## Ta2RhAl3 in P6_3/mmc, (10-10)-oriented surface
r²SCAN results
r²SCAN adsorption energy of H: -0.95 eV
adsorption energy of OH calculated with the r²SCAN functional: -1.831 eV
r2SCAN adsorption energy of H relative to that of OH: 0.88 eV

## zinc-blende MgTe, (100)-oriented surface
r²SCAN results
E_surf: 0.55 J/m²

## ordered ZnSnAs0.5P1.5 in C2
r²SCAN results
computed energy band gap: 0.99 eV

## CaAl2O4 in P2_1/m
an estimate of Ce³⁺'s light (r²SCAN+U ΔSCF and a learned potential's force constants, scaled to measurement) results
est. Ce(III) 5d-to-4f transition energy in emission: 3.03 eV

## Sc2NiSi3 in P21/m
r²SCAN results
E_f: -0.72 eV per atom

## C3S2 in Cmce, (010)-oriented surface
r²SCAN+rVV10 results
E_surf: 0.13 J/m²

## LuBiTe3 in R-3m
r²SCAN+rVV10 results
mass density: 7.46 g/cc
decomposition energy ΔE_d (compound minus competing phases): 39 meV atom⁻¹
E_coh: 3.80 eV per atom

## ordered In2Te0.75Se4S0.25 in I4/m
r²SCAN+rVV10 results
net magnetic moment μ: 0.00 μB/atom

## ThCr2Si2-type SrCo2P2 in I4/mmm
r²SCAN+rVV10 results
cell volume per atom: 16.3 Å³/atom
experiment: volume 16.71 Å³/atom (diffraction)

## Sr3PbO4 in Pmn2_1
HSE06 results
computed energy band gap: 3.42 eV

## BaV4O9 in P2/c
r²SCAN+U results
shear elastic modulus: 53 GPa
Young's modulus: 132 GPa

## cubic pyrochlore Sc2Ge2O7
HSE06 results
computed direct gap E_g^dir: 5.74 eV

## Sc3SbTe2 in R-3m
r²SCAN results
mass density: 5.53 g/cc
decomposition energy ΔE_d (compound minus competing phases): -2 meV atom⁻¹
E_coh: 4.49 eV per atom
N(E_F): 0.50 per eV per atom

## Ga24Ge5SiO48 in P2/m, (101) surface
r²SCAN results
E_surf: 0.91 J/m²

## Al31VO48 in R3
r²SCAN results
mass density: 4.02 g/cc
decomposition energy ΔE_d (compound minus competing phases): 7 meV atom⁻¹
E_coh: 6.44 eV per atom

## full-Heusler Co2TiSn, (110)-oriented surface
BEEF-vdW, on RPBE's structures results
BEEF-vdW hydrogen adsorption energy E_ads: -0.68 eV
BEEF-vdW nitrogen adsorption energy E_ads: -1.42 eV
E_ads(H) − E_ads(N) (BEEF-vdW): 0.74 eV